Calculated properties

Calculations on HgWO4 [P21/c, monoclinic] with r2SCAN+rVV10 yield a volume of 13.7 Å³ per atom. In experiments on HgWO4 (C2/c), the volume is 13.47 Å³/atom (295 K, diffraction). With r2SCAN+rVV10, we obtain for Ba6Pb7HgSe14 [R-3, rhombohedral] a volume of 31.7 Å³ per atom. With r2SCAN+rVV10, we obtain for Hg2Mo3I5Br3 [P-1] a volume of 31.7 Å³ per atom. With r2SCAN+rVV10, we obtain for Cs2Sn2WN4 [R-3, rhombohedral] a volume of 24.8 Å³ per atom. Calculations on Ca2NF [Pnma] with revTPSS yield a volume of 15.4 Å³ per atom. Calculations on NiCuZnSn [F-43m, cubic] with r2SCAN yield a volume of 14.0 Å³ per atom. With r2SCAN, we obtain for Fe7Ga [I4/mmm, tetragonal] a volume of 11.8 Å³ per atom. Calculations on ordered W0.5Mo0.5B [I41md, tetragonal] with r2SCAN yield a volume of 10.3 Å³ per atom. With r2SCAN, we obtain for hcp Rh [P63/mmc] a volume of 13.8 Å³ per atom. Experiment gives Rh (Fm-3m) a volume of 13.75 Å³/atom (diffraction). Calculations on TiFeCo2 [Fm-3m, cubic] with r2SCAN yield a volume of 12.3 Å³ per atom. With r2SCAN, we obtain for La6ZnSnN2 [Fm-3m, cubic] a volume of 26.5 Å³ per atom. With r2SCAN, we obtain for FeV3N4 [Cm, monoclinic] a volume of 8.9 Å³ per atom. With r2SCAN, we obtain for Cs8Sn7MoI8O48 [C2] a volume of 18.6 Å³ per atom. With r2SCAN+rVV10, we obtain for TaNbO5 [Cm] a volume of 13.8 Å³ per atom. With r2SCAN, we obtain for Ni3Ta7O20 [Cmm2] a volume of 11.4 Å³ per atom. With r2SCAN, we obtain for Mg8RhTi31N40 [P4/m, tetragonal] a volume of 9.5 Å³ per atom. With r2SCAN, we obtain for TiW2Cd [P4/nmm, tetragonal] a volume of 17.3 Å³ per atom. Calculations on delafossite AgScO2 with HSE06 yield a volume of 13.8 Å³ per atom. Calculations on Ta3CuC2S2 [R-3m, rhombohedral] with r2SCAN yield a volume of 13.1 Å³ per atom. With r2SCAN, we obtain for CaTh4(AsO4)6 [C2, monoclinic] a volume of 13.1 Å³ per atom. Calculations on KSc6Te6Se3 [P-31m] with r2SCAN+rVV10 yield a volume of 30.4 Å³ per atom. With r2SCAN+rVV10, we obtain for OsAlSb [Cmce, orthorhombic] a volume of 18.4 Å³ per atom. Calculations on Zr5Sn2N4 [P-3m1] with r2SCAN yield a volume of 15.7 Å³ per atom. With r2SCAN, we obtain for RuP3O9 [P-1, triclinic] a volume of 14.0 Å³ per atom. Calculations on Co2HfSi [Fm-3m] with r2SCAN yield a volume of 12.9 Å³ per atom. With r2SCAN+rVV10, we obtain for Cr2Ge3O12 [I-4, tetragonal] a volume of 15.6 Å³ per atom. With r2SCAN+rVV10, we obtain for Cs2PdSe2 [P21/m, monoclinic] a volume of 35.8 Å³ per atom. With HSE06, we obtain for BaHoCuS3 [Cmcm, orthorhombic] a volume of 23.0 Å³ per atom. Calculations on In14CrGe6S28 [P1] with r2SCANh yield a volume of 23.5 Å³ per atom. Calculations on W4ReSi10 [I4/mmm, tetragonal] with r2SCAN yield a volume of 13.3 Å³ per atom. With r2SCAN, we obtain for Ba4CaGa2Sb [I4/mcm, tetragonal] a volume of 38.9 Å³ per atom. With r2SCAN, we obtain for CuCd2ZnS4 [I-42m, tetragonal] a volume of 21.8 Å³ per atom.